cubic Hf2Zr6ON (Fm-3m)
functional: MACE-MPA-0 (machine-learned potential)
bulk modulus B: 119 GPa

orthorhombic NaHF2 (Pnnm), (001) face, film thickness 5.2 Å
functional: hybrid DFT (HSE06)
EA: 1.05 eV

triclinic KC2N5H4O6 (P1)
functional: r²SCAN+D3(BJ)
remark: doubtful
electron effective mass m*: 3.92 mₑ

monoclinic Hg4BiS2Cl5 (P21), point defect Cd_Hg (site 2 of 4), sublattice concentration 1/8
functional: GW (G0W0@PBE)
calculated widest gap in the density of states around E_F: 3.607 eV
calculated E_LUMO − E_HOMO: 3.607 eV
experimental value: undoped Hg4BiS2Cl5 (P21): band gap = 2.52 eV (powder, diffuse reflectance)

orthorhombic In2CrTeO8 (Cmmm), (010) face, film thickness 3.4 Å
functional: DFT (r2SCAN)
EA: 6.10 eV

rhombohedral Fe6Co (R-3m), (0001) face, film thickness 5.7 Å
functional: DFT (PBEsol)
work function Φ: 4.17 eV

tetragonal ordered RhNiAs0.5P0.5 (P4mm), point defect Rh_As^×, periodic cell with 24 atoms
functional: DFT (r2SCAN)
electron spin polarization in an energy window around E_F: -18.56 %
cell spin magnetic moment: 3.99 Bohr magnetons
maximum site-projected spin moment: 1.317 Bohr magnetons

rhombohedral Co3AsO8 (R-3m), point defect Bi_As, sublattice concentration 1/4
functional: OFR2
remark: doubtful: it includes the strain energy of another functional's geometry
substitutional energy: 1.94 eV

rhombohedral ordered YAs0.5Sb0.5 (R-3m), point defect Hf_Y, sublattice concentration 1/14
functional: DFT (PBEsol)
substitutional energy: 1.29 eV

tetragonal HfGe2BiO8 (I-4m2), (100) face, film thickness 3.4 Å
functional: hybrid DFT (HSE06)
calculated energy band gap: 0.00 eV

Sn3Ge8Si (Pmm2), neutral Sn vacancy (next to 2 Si and 2 Sn), 24-atom cell
functional: hybrid DFT (HSE06)
calculated E_LUMO − E_HOMO: 0.000 eV

Hg3Zn2Te5 (Imm2), (100) surface, 8.9 Å film
functional: hybrid DFT (HSE06)
ionisation energy: 5.49 eV